Simulation summary

crystal; symmetry; system; method; remark; result; expt.
B2 MgAu; -; -; PBEsol; -; "theoretical density 10.64 g/cm3; average nearest-neighbor distance 2.820 Å; lattice constant a 3.256 Å; average distance from the Mg site to its 8 nearest neighbors 2.820 Å"; a = 3.266 Å (CsCl type (B2))
BiCuOTe; P4/nmm, no. 129; +1% biaxial strain in (001), no Poisson relaxation; MS2; doubtful; DOS within ~0.2 eV of EF 0.084 states/eV per atom; -
CsCl-type RuZr; -; -; PBEsol; -; "lattice constant a 3.232 Å; theoretical density 9.456 g/cm3; average nearest-neighbor distance 2.799 Å; shortest Ru–neighbor distance in the first coordination shell 2.799 Å; longest Ru bond length in the first coordination shell 2.799 Å"; a = 3.25 Å (CsCl type)
Al3Ga3Pd4La2; P6/mmm, no. 191; -; r2SCAN; -; DOS within ~0.4 eV of EF 0.408 states/eV per atom; -
GeSb2S4; -; nanosheet, -1.2% in-plane uniaxial strain perpendicular to the shortest lattice vector; r²SCAN+rVV10; doubtful; electron affinity χ 4.8 eV; -
MgCu2-type V2Zr; -; -; PBEsol; -; DOS within ~0.2 eV of EF 1.855 states/eV per atom; -
WIn2O6; P42/mnm, no. 136; biaxial ε∥ = -1%, (001) plane; PBE; -; out-of-plane strain normal to (001) 0.706 %; -
ordered Si0.5Ge2.5N4; Pm, no. 6; biaxial ε∥ = +1.6%, (001) plane; PET-OMat-S (machine-learned potential); -; mean atomic volume 13 A^3/atom; -
Hg3Mg3Se5S; Cm, no. 8; -; PBE; -; "shortest Mg–neighbor distance in the first coordination shell 2.477 Å; longest Mg bond length in the first coordination shell 2.621 Å"; -
WMo3S8; -; sheet; r2SCAN; -; electron affinity χ 4.3 eV; -
ordered Mg0.5Cd0.5S; P3m1, no. 156; pressurized to 8 GPa; LDA; without LO-TO splitting; highest Γ-point phonon frequency 408 1/cm; -
Sn2CuAg; P-6m2, no. 187; -; PET-OMat-S (machine-learned potential); without LO-TO splitting; highest Γ-point phonon frequency 200 1/cm; -
NbW; Pm-3m; -; PBEsol; without LO-TO splitting; highest Γ-point phonon frequency 236 1/cm; -
MoSn2S3Se3; P3m1; at 0.5 GPa; rev-vdW-DF2; -; "lattice constant a 3.613 Å; lattice constant c 17.69 Å; theoretical density 5.534 g/cm3; average nearest-neighbor distance 2.594 Å; average distance from the Mo site to its 6 nearest neighbors 2.597 Å"; -
Cd2MgPAs; P3m1, no. 156; +3.6% [11-20] uniaxial strain; MACE-MPA-0 (machine-learned potential); -; lowest Γ-point phonon frequency excluding acoustic modes (imaginary reported as negative) 19.95 1/cm; -
matlockite-type SrFCl; P4/nmm; -; LDA; -; mean atomic volume 18 A^3/atom; volume 19.74 Å³/atom (diffraction)